First-principles data

According to HSE06, Al3BN3Sb [Amm2] (remark: doubtful: it includes the strain energy of another functional's geometry) has an E_f of -0.58 eV per atom. According to r²SCAN+rVV10, FeCl2 [R-3m] has a magnetization M of 1.33 μ_B/atom. In experiments on FeCl2 (R-3m), the saturation moment per atom is 1.467 μB (single crystal, in a saturating field, 4.2 K, saturation magnetisation above the metamagnetic transition). According to r²SCAN+D3(BJ), niobium dioxide [P-6m2] has an E_f of -2.46 eV per atom. When NbO2 (I41/a) is measured, the formation enthalpy is -796 kJ/mol (298 K, thermochemical tables). According to PBEsol, Ni8N [Fm-3m] (+1.5% axial strain in the [001] direction) has an energy relative to the unstrained structure of 1.214 meV atom⁻¹ and a uniaxial tensile stress (negative in compression) of 2.595 GPa. At the MACE-MPA-0 (machine-learned potential) level, Au2InSn [R-3m] (remark: doubtful: it relaxed to a cell whose proportions differ from the given one's by over 8%) shows an average volume per atom of 23.9 Å³/atom. According to rVV10, C14H24Si2 [C2/m] has an average volume per atom of 9.5 Å³/atom. Experimentally, C14H24Si2 (C2/m) has a volume of 10.27 Å³/atom (173 K, diffraction). According to r2SCAN, MgVN2 [R-3m] (ferromagnetic configuration) (remark: doubtful) has an elastic stiffness constant C44 of 144.3 GPa, a Poisson's ratio (Voigt–Reuss–Hill average) of 0.199, an aggregate compressional wave velocity VP of 9.754 km/s, a transverse elastic wave velocity in the polycrystal of 5.979 km/s and a ΘD (elastic) of 937.3 K. According to HSE06, Ga2Al2PAs3 [P3m1] (-1% axial strain in the [0001] direction) has an effective mass of electrons of 0.16 m_0. According to PBEsol, In8Ga3 [C2/m] (remark: doubtful: the k-mesh, or the interpolation on it, may be too coarse) has an electronic density of states near the Fermi level (within about 0.4 eV) of 0.404 states/eV per atom. According to r2SCAN, NaUO4 [R-3m] (remark: without LO-TO splitting) has an ω_max(Γ) of 756 1/cm. At the PBEsol level, AgGa2S3Cl [Cm] shows an average volume per atom of 23.1 Å³/atom. At the BEEF-vdW level, W2TiMoS8 [P3m1] (+0.8% biaxial strain in the (0001) plane) shows an energy relative to the unstrained structure of 1.707 meV atom⁻¹ and a ⟨σ∥⟩ (tension positive) of 1.857 GPa.